First-principles data

According to PBE+D3(BJ), 2H-SnS2 (P-3m1) has a static dielectric constant κ of 15. As measured, SnS2 (P-3m1) has a static permittivity of 6.2 (along c).
According to r2SCAN, ordered CdS0.5Se0.5 (Pmn21) (remark: doubtful) has a static dielectric constant κ of 9.
According to r2SCAN, sodium protactinium fluoride (Na3PaF8) (I4/mmm) (uniaxial [001] strain of -1.2%) has a static dielectric constant κ of 6.
At the PBEsol level, ordered Sc0.5Al0.5N (P3m1) (-3.6% strain along the [11-20] axis, no transverse cell relaxation) shows a static dielectric constant κ of 11.
At the PBE level, aluminum antimonide (AlSb) (F-43m) (remark: doubtful) shows a static dielectric constant κ of 14. When AlSb (F-43m) is measured, the static permittivity is 12.04.
According to r2SCAN, HfZrO4 (P-4m2) has a static dielectric constant κ of 76. Experimentally, Hf0.5Zr0.5O2 (alloy, Pca21) has a static permittivity of 33.66 (at 100 kHz, 12 nm ALD ferroelectric film between TiN electrodes, annealed at 500 °C, from butterfly-shaped voltage sweep, capacitance-voltage).
According to PBEsol, w-BN (P63mc) (-3% uniaxial strain along [11-20], other dimensions held) has a static dielectric constant κ of 7. In the lab, unstrained BN (hexagonal, P63/mmc) shows a static permittivity of 4.15 (ceramic, 298 K, hot-pressed, field parallel to pressing direction, 100 Hz to 100 MHz).
At the PBEsol level, scandium indium aluminum nitride (ScInAlN3) (P3m1) shows a static dielectric constant κ of 34.